crystal	symmetry	case	method	remark	result	measured
ordered Na₀.₅Li₀.₅TaSe₃	No. 65	-	r2SCAN	-	density of states within about 0.2 eV of the Fermi level 0.200 states/eV per atom	-
FePtNi	No. 156	+2% biaxial strain in the (0001) plane	LDA	-	density of states within about 0.2 eV of the Fermi level 0.971 states/eV per atom; mean Fermi velocity 3.623 10⁵ m/s; spin polarisation near the Fermi level -55.84 %; largest spin moment on one atom 2.729 μB	-
Y₂ZnO₄	No. 139	at 4 GPa	PBEsol	-	volume 12.0 Å³/atom	-
SnSiO4	P21/c	-	TASK	-	hole mass (harmonic mean over directions) 1.262 m_e	-
defect chalcopyrite zinc aluminum selenide	-	-	PBE	-	mean electron mass 0.18 m_e	-
CdMn₄S₅	No. 166	+0.75% biaxial strain in the (0001) plane	PBEsol	-	density of states within about 0.2 eV of the Fermi level 0.463 states/eV per atom; spin polarisation near the Fermi level -19.66 %; largest spin moment on one atom 3.947 μB; mean in-plane stress, positive in tension 0.902 GPa	-
Mn₂Te₃	No. 167	+1.6% biaxial strain in the (0001) plane, other dimensions held	r2SCAN	-	density of states within about 0.2 eV of the Fermi level 0.583 states/eV per atom; largest spin moment on one atom 3.611 μB	-
SiGa	No. 216	-	RPBE	-	density of states within about 0.2 eV of the Fermi level 0.643 states/eV per atom; mean Fermi velocity 7.006 10⁵ m/s	-
SrFeCO₂	No. 123	-1.5% uniaxial strain along [001]	PW91+U	-	volume 12.3 Å³/atom	-
V₃Re₇	No. 156	-	MACE-MPA-0 (machine-learned potential)	-	lowest optical phonon at the zone centre (negative if imaginary) -129.4 cm⁻¹	-
VIr₂NbO₈	No. 6	-	PBEsol	-	mean distance from the Ir site to its 6 nearest neighbours 1.985 Å	-
LaYGa₂O₆	No. 155	at 5 GPa	PBEsol	doubtful	hole mass (harmonic mean over directions) 1.655 m_e	-
CuAl₅	No. 38	-	LDA	-	density of states within about 0.2 eV of the Fermi level 0.406 states/eV per atom	-
ScNbO₄ (scandium niobate)	No. 115	on the lattice of YNbO4	rSCAN	-	calculated smallest direct gap 2.391 eV	unstrained ScNbO4 (monoclinic wolframite-type, P2/c): band gap = 4.8 eV (powder, UV-vis diffuse reflectance)
AlB₂N₃	No. 155	-	r2SCAN+rVV10	-	calculated smallest direct gap 2.687 eV	-
In₃AlNAs₃	No. 156	-	PBEsol	-	lowest optical phonon at the zone centre (negative if imaginary) 29.90 cm⁻¹	-